Q: What does DFT (r2SCAN) give for tetragonal Co1 Ge2 Hf1 (P4/nmm)?
A: The unit cell dimension a is 3.772 Å and the lattice constant c is 8.778 Å.

Q: What does DFT (r2SCAN) give for Sn substituting for Si (4-fold site) in tetragonal Pt2 Sc1 Si2 (P4/nmm) (1/16 substitution)?
A: The unit cell dimension a is 3.917 Å, the lattice constant c is 10.68 Å, the average of the 4 shortest interatomic distances from the doping site is 2.604 Å and the relative change in mean atomic volume is 1.349 %.

Q: What does r²SCAN+D3(BJ) give for VCl2I (Amm2)?
A: The unit cell dimension a is 6.081 Å, the lattice constant b is 11.94 Å and the lattice constant c is 6.391 Å.

Task: estimate the DFT (r2SCAN) result for Zn substituting for Al (site 3 of 3) in Y2RhAl8 (P4/mmm) (12.5% Zn).
Answer: unit cell dimension a 4.254 Å, lattice constant c 11.17 Å, average of the 11 shortest interatomic distances from the doping site 2.876 Å and relative change in mean atomic volume -0.310 %

Q: What does DFT (r2SCAN) give for Ga substituting for Mg in cubic Mg3N2 (1/24 substitution)?
A: The unit cell dimension a is 9.932 Å, the average of the 4 shortest interatomic distances from the doping site is 2.052 Å and the relative change in mean atomic volume is 0.452 %.

Task: estimate the DFT (PBEsol) result for a (010) film of Ba2PtAuAl4 (about 8 Å thick (on the ordered crystal's own axes)).
Answer: unit cell dimension a 7.343 Å, lattice constant b 12.31 Å, nearest-neighbor distance averaged over all atoms 2.684 Å and separation of the outermost nuclei along the surface normal 6.526 Å

Task: estimate the DFT (r2SCAN) result for monoclinic Ag2 Ge1 Se1 Te2 (Cm).
Answer: unit cell dimension a 7.535 Å, lattice constant b 13.26 Å and lattice constant c 7.066 Å

Task: estimate the hybrid DFT (HSE06) result for Na2Li2SrP2 (R-3m).
Answer: unit cell dimension a 4.437 Å, lattice constant c 25.57 Å, density 2.393 g/cm3, nearest-neighbor distance averaged over all atoms 2.762 Å and minimum nearest-neighbour distance 2.563 Å

Task: estimate the DFT (PBEsol) result for orthorhombic Co5 Ta1 Ti6 (Immm).
Answer: unit cell dimension a 4.202 Å, lattice constant b 6.029 Å, lattice constant c 12.60 Å, density 7.940 g/cm3, nearest-neighbor distance averaged over all atoms 2.528 Å and minimum nearest-neighbour distance 2.495 Å

Q: What does DFT (r2SCAN) give for TaMnPt6 (P4/mmm)?
A: The unit cell dimension a is 3.961 Å, the lattice constant c is 7.838 Å, the density is 18.99 g/cm3, the nearest-neighbor distance averaged over all atoms is 2.775 Å and the average distance between Mn and its 12 nearest neighbours is 2.804 Å.

Q: What does DFT (r2SCAN) give for Mg substituting for In in tetragonal Au6 In1 (P4/mmm) (1/4 substitution)?
A: The unit cell dimension a is 4.038 Å, the lattice constant c is 8.252 Å, the average of the 12 shortest interatomic distances from the doping site is 2.901 Å and the relative change in mean atomic volume is -0.695 %.

Q: What does DFT (r2SCAN) give for Sc substituting for Y in tetragonal La1 Pd9 Y2 (P4/mmm) (1/4 substitution)?
A: The unit cell dimension a is 4.119 Å, the lattice constant c is 12.29 Å, the average of the 12 shortest interatomic distances from the doping site is 2.849 Å and the relative change in mean atomic volume is -1.366 %.

Q: What does DFT (r2SCAN) give for rhombohedral Ca2 N1 (R-3m)?
A: The unit cell dimension a is 3.591 Å and the lattice constant c is 19.30 Å.
Experimentally, it has a = 3.624, c = 19.1 Å (powder diffraction).

Task: estimate the r²SCAN+D3(BJ) result for Cl substituting for Se (site 3 of 5) in monoclinic Hf2 Pt2 Se5 Te3 (Pm) (1/10 substitution).
Answer: unit cell dimension a 6.277 Å, lattice constant b 3.782 Å, lattice constant c 12.74 Å, average of the 3 shortest interatomic distances from the doping site 2.830 Å and relative change in mean atomic volume 0.111 %

Q: What does DFT (r2SCAN) give for monoclinic Co2 Ge4 Hf3 (C2/m) (remark: doubtful: a missing or small moment may come from starting with too little spin, or none)?
A: The unit cell dimension a is 10.08 Å, the lattice constant b is 3.967 Å and the lattice constant c is 7.605 Å.

Task: estimate the DFT (r2SCAN) result for tetragonal Bi1 Nb1 O4 (I41/a).
Answer: unit cell dimension a 5.322 Å and lattice constant c 11.34 Å

Q: What does r²SCAN+D3(BJ) give for Pb substituting for Ga in monoclinic Ga1 In1 S1 Se1 (C2/m) (1/6 substitution)?
A: The unit cell dimension a is 11.18 Å, the lattice constant b is 3.889 Å, the lattice constant c is 9.692 Å, the average of the 4 shortest interatomic distances from the doping site is 2.816 Å and the relative change in mean atomic volume is 0.837 %.

Q: What does DFT (r2SCAN) give for Sc substituting for Hf in orthorhombic Hf1 Si1 W1 (Pnma) (1/8 substitution)?
A: The unit cell dimension a is 6.916 Å, the lattice constant b is 3.497 Å, the lattice constant c is 8.162 Å, the average of the 9 shortest interatomic distances from the doping site is 2.883 Å and the relative change in mean atomic volume is 0.199 %.

Task: estimate the DFT (r2SCAN) result for monoclinic Al1 Ba1 Ge1 Zn2 (C2).
Answer: unit cell dimension a 6.218 Å, lattice constant b 11.29 Å, lattice constant c 4.339 Å, density 5.595 g/cm3, nearest-neighbor distance averaged over all atoms 2.768 Å and average distance between Zn and its 4 nearest neighbours 2.629 Å

Task: estimate the hybrid DFT (HSE06) result for monoclinic Ga3 In2 N7 Sc2 (Cm).
Answer: unit cell dimension a 9.900 Å, lattice constant b 4.497 Å, lattice constant c 6.949 Å, density 6.798 g/cm3, nearest-neighbor distance averaged over all atoms 2.118 Å and lattice parameter β (conventional cell) 98.29 °

Q: What does DFT (r2SCAN) give for Au substituting for Cd in CdSnP2 chalcopyrite (1/8 substitution)?
A: The unit cell dimension a is 5.884 Å, the lattice constant c is 11.67 Å, the average of the 4 shortest interatomic distances from the doping site is 2.450 Å and the relative change in mean atomic volume is -1.090 %.

Q: What does DFT (r2SCAN) give for cubic Ag1 Pd1 Sc2 (Fm-3m)?
A: The unit cell dimension a is 6.705 Å, the density is 6.704 g/cm3, the nearest-neighbor distance averaged over all atoms is 2.903 Å and the minimum nearest-neighbour distance is 2.903 Å.

Q: What does r²SCAN+D3(BJ) give for orthorhombic Mo1 S3 Se1 V1 (Pmm2)?
A: The unit cell dimension a is 3.201 Å, the lattice constant b is 12.19 Å and the lattice constant c is 5.555 Å.

Q: What does DFT (r2SCAN) give for In2PAs (P1)?
A: The unit cell dimension a is 4.249 Å, the lattice constant b is 7.354 Å and the lattice constant c is 7.355 Å.

Task: estimate the hybrid DFT (HSE06) result for tetragonal Cd1 Ge1 N2 (I-42d).
Answer: unit cell dimension a 4.901 Å, lattice constant c 8.656 Å, density 6.808 g/cm3, nearest-neighbor distance averaged over all atoms 1.961 Å and minimum nearest-neighbour distance 1.861 Å

Task: estimate the DFT (r2SCAN) result for orthorhombic CaVO3 (Pnma).
Answer: unit cell dimension a 5.327 Å, lattice constant b 7.498 Å, lattice constant c 5.291 Å, density 4.369 g/cm3, nearest-neighbor distance averaged over all atoms 1.999 Å and minimum nearest-neighbour distance 1.899 Å
Measurements on it find b = 7.543 Å (orthorhombic GdFeO3-type perovskite, four-axes X-ray diffraction, on the paper's own axes) and a density of 4.291 g/cm³ (perovskite type, X-ray cell volume).

Q: What does DFT (r2SCAN) give for BaCa2Au2 (Cmc21)?
A: The unit cell dimension a is 4.390 Å, the lattice constant b is 14.83 Å and the lattice constant c is 9.736 Å.

Task: estimate the DFT (r2SCAN) result for Ba4Ga2O (P21/m).
Answer: unit cell dimension a 8.106 Å, lattice constant b 7.440 Å and lattice constant c 8.857 Å

Q: What does DFT (PBEsol) give for tetragonal Al1 Pt2 Ti1 (P4/mmm) (at a (001) biaxial strain of -1%)?
A: The unit cell dimension a is 2.802 Å and the lattice constant c is 7.370 Å.

Q: What does DFT (r2SCAN) give for Ti substituting for Mo in tetragonal Mo2 Nb3 (I4/mmm) (1/10 substitution)?
A: The unit cell dimension a is 3.233 Å, the lattice constant c is 16.24 Å, the average of the 8 shortest interatomic distances from the doping site is 2.819 Å and the relative change in mean atomic volume is 0.381 %.

Task: estimate the r²SCAN+D3(BJ) result for In4Ga4SSe7 (Cm).
Answer: unit cell dimension a 33.51 Å, lattice constant b 3.867 Å and lattice constant c 6.714 Å

Q: What does DFT (r2SCAN) give for Ga substituting for Al (site 1 of 2) in WRu4Al3 (I4/mmm) (1 in 12)?
A: The unit cell dimension a is 4.261 Å, the lattice constant c is 12.05 Å, the average of the 8 shortest interatomic distances from the doping site is 2.618 Å and the relative change in mean atomic volume is 0.072 %.